With r2SCAN, we obtain for HfGeO4 (P-4m2) (P = 4 GPa) (remark: doubtful) a hole mass (harmonic mean over directions) of 1.615 m_e.
With PBE, we obtain for NbSiC2 (R3m) (ε_[1-100] = -1.5%, uniaxial) a density of states within about 0.2 eV of the Fermi level of 0.461 states/eV per atom and a mean Fermi velocity of 3.454 10⁵ m/s.
With PBE, we obtain for rhombohedral double perovskite Ba2BiTaO6 (remark: doubtful) a hole mass (harmonic mean over directions) of 0.420 m_e.
With PET-MAD-S 1.6 (machine-learned potential), we obtain for K6ZnTe4 (P63mc) (+2% equibiaxial strain in (0001), other strain components zero) an energy relative to the unstrained cell of 4.016 meV/atom and a mean in-plane stress, positive in tension of 0.796 GPa.
With PBEsol, we obtain for Al2TaNbSe8 (C2/m) a volume of 21.9 Å³/atom.
With PBE, we obtain for Ba2BiSbS6 (C2/m) a shortest distance from Bi to its first shell of neighbours of 2.773 Å and a longest distance from Bi to its first shell of neighbours of 2.776 Å.
With MS2, we obtain for Mo2Ir2NiSi4 (P3m1) a density of states within about 0.2 eV of the Fermi level of 0.440 states/eV per atom.
Calculations on a nanosheet of WMoS4 with HSE06@PBE yield an electron affinity of 3.60 eV.
Calculations on KNaMn4O9 (C2/m) with r2SCAN yield a net moment of 0.80 μB/atom.
With LDA, we obtain for TaWGeSi3 (Amm2) a density of states within about 0.2 eV of the Fermi level of 0.248 states/eV per atom.
Calculations on AlN with PBEsol yield a calculated band gap of 3.96 eV. In the lab, AlN (P63mc) shows a band gap of 6.2 eV (wurtzite, 298 K).
Calculations on Cd2ZnS2Se (Imm2) (-2.4% equibiaxial strain in (010), other strain components zero) with PET-OMAD-S (machine-learned potential) yield an energy relative to the unstrained cell of 12.53 meV/atom and a mean in-plane stress, positive in tension of -3.671 GPa.
With r2SCAN+rVV10, we obtain for ZrReS2Te2 (P-6m2) (P = 1.5 GPa) a density of states within about 0.2 eV of the Fermi level of 0.900 states/eV per atom.
Calculations on CsK3Cl4 (R-3m) (-2.4% uniaxial strain along [11-20], other dimensions held) with PBE yield a mean electron mass of 0.45 m_e.
With PBE, we obtain for AlNO4 (P3221) a volume of 10.2 Å³/atom.
Calculations on BaCr2O4 (Pmn21) with PBE+U yield a lattice constant a of 12.37 Å, a lattice constant b of 5.263 Å and a lattice constant c of 6.045 Å.
With CHGNet 0.3.0 (machine-learned potential), we obtain for β-NiZn (Pm-3m) (remark: doubtful: the cell is unstable against strain in DFT) an elastic constant C11 of 121.2 GPa, an elastic constant C12 of 129.7 GPa and an elastic constant C44 of 49.14 GPa.
Calculations on K2SnCl6 (P4/mnc) (keeping the K2SnBr6 lattice) with HSE06@PBE yield a calculated smallest direct gap of 4.223 eV.
With PBE, we obtain for rhombohedral Al4C3 (R-3m) (+4.5% biaxial strain in the (0001) plane) a volume of 12.6 Å³/atom. When unstrained Al4C3 (R-3m) is measured, the volume is 11.42 Å³/atom (diffraction).
Calculations on Ca8Fe3Rh2 (Pm-3m) with PBE yield a net moment of 0.64 μB/atom.
Calculations on PdO (Fm-3m) with HSE06 yield a calculated band gap of 0.00 eV. Measurements on PdO (P42/mmc) find a band gap of 1.0 eV.
With RPBE, we obtain for CrMnO3 (R-3) a net moment of 0.20 μB/atom.
With AM05, we obtain for fcc YH3 (+1.2% isotropic strain within the (001) plane) a density of states within about 0.2 eV of the Fermi level of 0.088 states/eV per atom, an energy relative to the unstrained cell of -0.134 meV/atom and a mean in-plane stress, positive in tension of 0.241 GPa.
Calculations on Zn2SeTe (P-6m2) with MACE-MPA-0 (machine-learned potential) yield a lowest optical phonon at the zone centre (negative if imaginary) of 27.10 cm⁻¹.